First-principles data

r2SCAN+rVV10 predicts that CaMg2As2 (space group P-3m1, No. 164) has a calculated smallest direct gap of 2.35 eV.
HSE06 gives lithium cuprate (Li2CuO2) (space group Immm, No. 71) a calculated smallest direct gap of 3.96 eV and a calculated density of 3.74 g/cm³. When it is measured, the density is 3.68 g/cm³ (single crystal, X-ray diffraction).
r2SCAN+rVV10 predicts that RbCrBr3 (space group P21/c, No. 14) has a calculated smallest direct gap of 1.29 eV.
HSE06 gives NaMoF4 (space group I41md) a calculated smallest direct gap of 4.33 eV.
HSE06 predicts that double perovskite Cs2KBiF6 has a calculated smallest direct gap of 6.44 eV and a calculated density of 4.59 g/cm³.
HSE06 gives alpha-palladium chloride (space group Pnnm, No. 58) a calculated smallest direct gap of 2.83 eV.
HSE06+D3 predicts that lutetium chloride (LuCl3) (space group R-3, No. 148) has a calculated smallest direct gap of 6.56 eV, a calculated density of 4.18 g/cm³ and a decomposition energy ΔE_d (compound minus competing phases) of -1164 meV atom⁻¹. When LuCl3 (C2/m) is measured, the density is 3.98 g/cm³ (given as specific gravity).
HSE06 gives lead(II) bromide (PbBr2) (space group R-3m, No. 166) a calculated smallest direct gap of 3.42 eV. Experiment gives PbBr2 (Pnma) a band gap of 4.1 eV (8 K, two-photon excitation spectroscopy).
HSE06 gives NaBeAs (space group P63/mmc, No. 194) a calculated smallest direct gap of 2.26 eV.
HSE06 predicts that KScS2 (space group P63/mmc) has a calculated smallest direct gap of 3.71 eV.
HSE06 gives K2Au2SnS4 (space group Fddd, No. 70) a calculated smallest direct gap of 3.05 eV.
r2SCAN+rVV10 gives tantalum oxytrifluoride (TaOF3) (space group Cmcm, No. 63) a calculated smallest direct gap of 3.78 eV.
HSE06 gives zinc aluminum selenide (ZnAl2Se4) (space group I-4, No. 82) a calculated smallest direct gap of 3.28 eV, a calculated density of 4.23 g/cm³ and a decomposition energy ΔE_d (compound minus competing phases) of -18 meV atom⁻¹. Measurements on ZnAl2Se4 (I-4) find a band gap of 3.5 eV (single crystal, 298 K) and a density of 4.37 g/cm³ (chalcopyrite type).
r2SCAN+U gives NaCr2F6 (space group Cccm) a calculated smallest direct gap of 2.58 eV.
HSE06 predicts that SrPbBr4 (space group I41/amd, No. 141) has a calculated smallest direct gap of 4.33 eV.
r2SCAN+rVV10 gives LiTiF5 (space group P4/n, No. 85) a calculated smallest direct gap of 5.03 eV.